Computed values

compound & space group & functional & remark & result & observed \\
\hline
Rb & Im3̄m & B3LYP & - & a-axis length 5.747 angstrom & a = 5.59 Å (bcc) \\
Ca₄GdO₁₀B₃ & Cm & LDA & - & c33 177 GPa; c44 24.6 GPa; c66 51.5 GPa & - \\
PbTaSe₂ (lead tantalum selenide) & P6̄m2 & PBE0 & - & a-axis length 3.447 angstrom; lattice parameter c 9.410 angstrom & a = 3.45, c = 9.35 Å (alpha phase, hexagonal, X-ray diffraction) \\
SmPd2Al3 & P6/mmm & BLYP & - & formation energy -0.86 eV/atom & - \\
Ba₄B₁₁O₂₀F & Cmc2₁ & r2SCAN0 & - & average volume per atom 12.0 Å3/atom & volume 12.04 Å³/atom (296 K, diffraction) \\
monoclinic CrSrO₄ & - & PBE & - & formation energy -2.42 eV/atom & formation enthalpy -1435 kJ/mol, or -2.479 eV/atom (monoclinic) \\
B19 TiPt & Pmma & revPBE & - & formation energy -0.92 eV/atom & - \\
ordered chalcopyrite SnZnP₂ & - & r2SCAN0 & without LO-TO splitting & maximum zone-center phonon frequency (no LO-TO splitting) 372 1/cm & - \\
zircon-type CrYO₄ & - & LAK & - & local spin moment on Cr 0.85 Bohr magnetons & - \\
ErPO₄ & I4₁/amd & r2SCANh & - & NAC-corrected ω_max at Γ 1211 1/cm & - \\
Fe3Al2Si4 & Cmcm & r2SCAN+D4 & - & a-axis length 3.617 angstrom; length of lattice vector b 12.079 angstrom; lattice parameter c 9.944 angstrom & a = 3.669, b = 12.385, c = 10.147 Å (293 K, diffraction, on the paper's own axes) \\
TlAsSe₂ & P2₁/c & MS2 & - & formation energy -0.22 eV/atom & - \\